First-principles data

formula	symmetry	measured	theory	remark	result
lanthanum copper oxide (La<sub>2</sub>CuO<sub>4</sub>)	Cmce	electronic permittivity = 5	PBEsol+U	-	electronic permittivity 6.18; refractive index 2.49; birefringence 0.259; reflectance below the gap 0.182; electronic polarisability 14.2 Å³ per formula unit; highest polar longitudinal frequency 690 cm-1
boron subphosphide (B<sub>6</sub>P)	R-3m	refractive index = 2.8 (at 589 nm, in the basal plane, 300 K)	DFT (r2SCAN)	-	electronic permittivity 7.29; ionic permittivity 0.27; refractive index 2.70; birefringence 0.005; reflectance below the gap 0.211; electronic polarisability 9.87 Å³ per formula unit
WSiO<sub>5</sub>	C2/c	-	hybrid DFT (HSE06)	-	electronic permittivity 4.09; refractive index 2.02; birefringence 0.343; reflectance below the gap 0.114; electronic polarisability 10.7 Å³ per formula unit
MoBaSbO<sub>6</sub>	P312	-	r²SCAN+U and HSE06	-	electronic permittivity 3.78; ionic permittivity 8.60; refractive index 1.95; birefringence 0.292; reflectance below the gap 0.103; electronic polarisability 16.2 Å³ per formula unit
MoYN<sub>3</sub>	P2<sub>1</sub>/m	-	DFT (r2SCAN)	has imaginary modes	electronic permittivity 7.84; refractive index 2.80; birefringence 0.491; reflectance below the gap 0.224; electronic polarisability 12.9 Å³ per formula unit; highest polar longitudinal frequency 937 cm-1
Cu<sub>3</sub>Ag<sub>2</sub>F<sub>8</sub>	C2/m	-	r²SCAN and HSE06	-	electronic permittivity 2.55; ionic permittivity 4.04; refractive index 1.60; birefringence 0.100; reflectance below the gap 0.053; electronic polarisability 14.5 Å³ per formula unit
NiMgGeO<sub>4</sub>	Imma	-	hybrid DFT (HSE06)	-	electronic permittivity 3.61; refractive index 1.90; birefringence 0.038; reflectance below the gap 0.096; electronic polarisability 7.78 Å³ per formula unit
Cd4SeS3	Pmn21	CdSe0.25S0.75 (alloy, P63mc): refractive index = 2.32 (film, transmission)	hybrid DFT (HSE06)	-	electronic permittivity 5.31; refractive index 2.30; birefringence 0.019; reflectance below the gap 0.156; electronic polarisability 29.1 Å³ per formula unit
CuGaS<sub>2</sub>O<sub>8</sub>	C2/m	-	hybrid DFT (HSE06)	-	electronic permittivity 2.65; refractive index 1.63; birefringence 0.051; reflectance below the gap 0.057; electronic polarisability 12.8 Å³ per formula unit
witherite (BaCO3)	Pnma	refractive index = 1.62 (aragonite type, average over the principal directions), size of the birefringence = 0.148 (witherite, single crystal, at 589 nm)	DFT (r2SCAN)	-	electronic permittivity 2.69; ionic permittivity 4.71; refractive index 1.64; birefringence 0.152; reflectance below the gap 0.059; electronic polarisability 6.57 Å³ per formula unit
AgBi5Se8	F-43m	-	r²SCAN and r²SCAN+rVV10	-	electronic permittivity 11.5; ionic permittivity 13.3; refractive index 3.40; birefringence 0.000; reflectance below the gap 0.297; electronic polarisability 80.8 Å³ per formula unit
ramanite-(Rb) (RbB<sub>5</sub>O<sub>6</sub>(OH)<sub>4</sub>·2H<sub>2</sub>O)	-	-	hybrid DFT (HSE06)	-	electronic permittivity 2.10; refractive index 1.45; birefringence 0.058; reflectance below the gap 0.034; electronic polarisability 17.8 Å³ per formula unit